Relaxed structures from a DFT study of Ta on Al's site in AlN (P63mc)

They can include metastable forms and reference structures, such as a clean host or a free molecule. Learned potentials proposed many of the starting structures, and made any amorphous part.

A periodic cell (Al31N32Ta, charge -1, atomic moments summing to 1.8 μB), relaxed in r2SCAN:
64
Lattice="7.7677 2.6908 -4.9791 -1.5535 8.0724 -4.9791 7.7677 2.6908 4.9791" pbc="T T T"
N 7.787 9.831 -7.993
N 4.648 9.871 -8.014
Al 3.1 8.978 -7.437
Al 6.202 8.977 -7.439
N 7.71 6.419 -5.6
N 6.19 8.992 -5.553
N 4.631 6.295 -5.543
N 9.349 8.949 -5.537
N 3.122 8.983 -5.536
N 10.906 11.646 -5.537
Ta 8.024 4.336 -5.012
Al 4.622 4.499 -4.958
Al 3.081 7.189 -4.955
Al 6.182 7.201 -4.958
Al 7.777 9.837 -5.005
Al 4.656 9.878 -4.951
Al -0.01 7.148 -4.921
Al 9.298 7.128 -4.935
Al 10.874 9.866 -4.947
Al 12.457 12.6 -4.935
N 1.55 4.478 -3.061
N 4.638 4.492 -3.059
N 3.106 7.176 -3.056
N 6.196 7.191 -3.059
N 12.4 7.199 -3.072
N 7.766 9.827 -3.12
N 4.664 9.872 -3.061
N 13.946 9.878 -3.072
N 10.914 4.485 -3.014
N 9.31 7.184 -3.035
N 10.857 9.876 -3.045
N 7.7 4.523 -2.871
Al -0.026 3.617 -2.482
Al 3.099 3.583 -2.478
Al 9.296 3.602 -2.512
Al 4.658 6.279 -2.47
Al 10.861 6.284 -2.46
Al 6.214 8.978 -2.478
Al 9.309 8.97 -2.458
Al 12.408 8.98 -2.458
Al 6.181 3.591 -2.441
Al 1.572 6.259 -2.445
Al 7.748 6.305 -2.441
Al 3.133 8.962 -2.445
N 1.816 0.744 -0.798
N 3.118 3.596 -0.586
N 9.336 3.578 -0.563
N 4.653 6.282 -0.574
N 10.842 6.287 -0.574
N 13.83 6.257 -0.621
N 9.316 8.948 -0.557
N 6.212 8.955 -0.586
N 6.185 3.592 -0.535
N 7.749 6.3 -0.535
Al 4.642 4.5 0.02
Al 7.763 4.487 -0.016
Al 10.904 4.49 -0.026
Al 6.191 7.182 0.02
Al 9.309 7.172 0.028
Al 3.125 1.815 0.058
N 7.768 4.484 1.935
N 10.908 4.505 1.859
Al 9.376 3.555 2.343
Al 6.175 3.594 2.497
